| Crystal | Symmetry | System | Functional | Remark | Result | measured |
|---|---|---|---|---|---|---|
| SrFe2O3 | Cmmm | - | PBEsol | - | lattice constant a 3.843 Å; b 11.43 Å; unit-cell parameter c 3.465 Å; mass per unit volume 5.396 g/cc; nearest-neighbor distance averaged over all atoms 2.015 Å; separation of the closest pair of atoms 1.902 Å | - |
| Si3CGe2 | P3m1 | under +2.25% of biaxial strain in the (0001) plane (on the ordered crystal's own axes) | PBEsol | - | lattice constant a 3.724 Å; unit-cell parameter c 8.994 Å | - |
| Ni3Fe | I4/mmm, no. 139 | - | PBEsol | - | lattice constant a 3.484 Å; unit-cell parameter c 6.977 Å; mass per unit volume 9.094 g/cc; nearest-neighbor distance averaged over all atoms 2.464 Å; separation of the closest pair of atoms 2.464 Å | - |
| Hg2STe | P3m1 | - | PBEsol | - | lattice constant a 4.380 Å; unit-cell parameter c 7.214 Å | - |
| sulvanite Cu3NbSe4 | P-43m, no. 215 | Te_Se center, on 1 of 16 sublattice sites | PBE | - | lattice constant a 5.750 Å; mean dopant-site bond length (CN = 4) 2.619 Å; relative variation of the volume per atom 0.914 % | - |
| C11b TaNi2 | - | - | PBEsol | - | lattice constant a 3.135 Å; unit-cell parameter c 7.795 Å; mass per unit volume 12.93 g/cc; nearest-neighbor distance averaged over all atoms 2.569 Å; separation of the closest pair of atoms 2.569 Å | a = 3.154, c = 7.905 Å (diffraction) |
| Zr2CoNiSi4 | Pm, no. 6 | Hf_Zr center (next to 2 Ni, 7 Si and 4 Zr), x_Hf = 12.5% | PBEsol | - | lattice constant a 5.196 Å; b 3.684 Å; unit-cell parameter c 6.105 Å; mean dopant-site bond length (CN = 13) 2.978 Å; relative variation of the volume per atom -0.076 % | - |
| skutterudite CoSb3 | - | - | PBE | - | lattice constant a 9.111 Å | a = 9.041 Å (skutterudite, single crystal, single-crystal X-ray diffraction) |
| CrPtTe2 | P-3m1, no. 164 | - | PBEsol | doubtful | lattice constant a 4.183 Å | - |
| TiRuO4 | Cmmm | - | r²SCAN | - | lattice constant a 6.495 Å; b 6.600 Å; unit-cell parameter c 2.962 Å | - |
| ordered AlAs0.5Sb0.5 | R3m, no. 160 | - | LDA | - | lattice constant a 4.148 Å; unit-cell parameter c 20.38 Å | - |
| ordered ZnS0.5Se0.5 | P-4m2, no. 115 | at a (001) biaxial strain of -0.8% | PBEsol | - | lattice constant a 3.857 Å; unit-cell parameter c 5.551 Å | - |
| stishovite (SiO2) | - | Sn_Si center, on 1 of 8 sublattice sites | LDA | - | lattice constant a 4.248 Å; unit-cell parameter c 2.739 Å; mean dopant-site bond length (CN = 6) 1.972 Å; relative variation of the volume per atom 6.727 % | - |
| HfTi2TaSi8 | Pm, no. 6 | - | PBE | - | lattice constant a 7.163 Å; b 3.604 Å; unit-cell parameter c 7.209 Å | - |
| rhombohedral MoS2 | - | - | PBE+D3(BJ) | - | lattice constant a 3.153 Å; unit-cell parameter c 17.99 Å; mass per unit volume 5.147 g/cc; nearest-neighbor distance averaged over all atoms 2.400 Å; average layer spacing d_avg 5.997 Å | a = 3.16, c = 18.33 Å (3R), density = 5.0098 g/cm³ (3R, single crystal) |
| Ni2TlS2 | I4/mmm, no. 139 | - | r²SCAN | - | lattice constant a 3.769 Å; unit-cell parameter c 12.80 Å | a = 3.79, c = 12.77 Å (ThCr2Si2-type tetragonal, 300 K, powder XRD) |